| Formula | Symmetry | Method | Result | experiment |
|---|---|---|---|---|
| PTaF8 | Cmmm | PBE+D3(BJ) | G_Hill 6.49 GPa; VRH Young's modulus 16.65 GPa | - |
| CoF2 | P42/mnm | CHGNet 0.3.0 (machine-learned potential) | G_Hill 22.91 GPa; VRH Young's modulus 62.67 GPa; elastic stiffness coefficient c11 94.81 GPa; elastic stiffness coefficient c12 70.34 GPa; elastic stiffness coefficient c13 66.52 GPa; elastic stiffness coefficient c33 119.7 GPa | shear modulus 39.2 GPa (single crystal, Voigt-Reuss-Hill average of measured single-crystal constants) |
| GaAs | P63/mmc | PET-OMAD-S (machine-learned potential) | G_Hill 11.48 GPa; VRH Young's modulus 32.79 GPa; energy difference ΔE with respect to the zincblende phase 287.6 meV atom⁻¹ | GaAs (F-43m): shear modulus 46.6 GPa, Young's modulus 117 GPa |
| ordered Ga0.5Al0.5P | P-4m2 | GFN1-xTB (tight binding) | G_Hill 38.64 GPa; VRH Young's modulus 97.81 GPa; elastic stiffness coefficient c11 128.5 GPa; elastic stiffness coefficient c12 28.64 GPa; elastic stiffness coefficient c13 51.97 GPa; elastic stiffness coefficient c33 104.0 GPa | - |
| ordered InP0.2As0.8 | Cm | GFN1-xTB (tight binding) | G_Hill 15.30 GPa; VRH Young's modulus 42.02 GPa; ν_H 0.373; hardness (Vickers, empirical estimate) 2.310 GPa; v_L (polycrystal) 3.739 km/s; shear sound speed (polycrystalline) 1.681 km/s | - |
| MgAs2TiS6 | R3 | PET-OMat-S (machine-learned potential) | G_Hill 14.36 GPa; VRH Young's modulus 36.40 GPa; elastic stiffness coefficient c11 55.77 GPa; elastic stiffness coefficient c12 22.25 GPa; elastic stiffness coefficient c13 10.17 GPa; elastic stiffness coefficient c33 43.17 GPa | - |
| AlBP2 | P3m1 | PET-MAD-S 1.6 (machine-learned potential) | G_Hill 71.24 GPa; VRH Young's modulus 171.5 GPa; elastic stiffness coefficient c11 180.7 GPa; elastic stiffness coefficient c12 38.48 GPa; elastic stiffness coefficient c13 40.98 GPa; elastic stiffness coefficient c33 283.0 GPa | - |
| ordered Sr0.5Ca0.5NbO3 | P4/mmm | MACE-MPA-0 (machine-learned potential) | G_Hill 68.16 GPa; VRH Young's modulus 181.7 GPa; elastic stiffness coefficient c11 353.7 GPa; elastic stiffness coefficient c12 97.74 GPa; elastic stiffness coefficient c13 93.84 GPa; elastic stiffness coefficient c33 354.5 GPa | - |
| ordered NiGe0.25Si0.75 | R3 | SevenNet-0 (machine-learned potential) | G_Hill 24.00 GPa; VRH Young's modulus 68.83 GPa; elastic stiffness coefficient c11 216.6 GPa; elastic stiffness coefficient c12 156.5 GPa; elastic stiffness coefficient c13 153.1 GPa; elastic stiffness coefficient c33 199.4 GPa | - |
| GaP | - | GFN1-xTB (tight binding) | G_Hill 38.93 GPa; VRH Young's modulus 98.24 GPa; elastic stiffness coefficient c11 105.2 GPa; elastic stiffness coefficient c12 50.47 GPa; elastic stiffness coefficient c44 49.28 GPa; ν_H 0.262 | shear modulus 58 GPa (zincblende, isotropic polycrystal average), Young's modulus 140 GPa, C11 141.2 GPa (cubic ZnS structure), C12 62.03 GPa, C44 70.47 GPa (zincblende, single crystal, 300 K, n-type, 1-8e16 cm-3), Poisson's ratio 0.31 (single crystal) |
| wurtzite AlP | - | vdW-DF-C09 | G_Hill 42.62 GPa; VRH Young's modulus 109.1 GPa; elastic stiffness coefficient c11 145.2 GPa; elastic stiffness coefficient c12 58.12 GPa; elastic stiffness coefficient c13 41.61 GPa | - |
| In2NP | P-4m2 | MACE-MPA-0 (machine-learned potential) | G_Hill 26.40 GPa; VRH Young's modulus 71.07 GPa; elastic stiffness coefficient c11 123.6 GPa; elastic stiffness coefficient c12 48.66 GPa; elastic stiffness coefficient c13 64.65 GPa; elastic stiffness coefficient c33 91.89 GPa | - |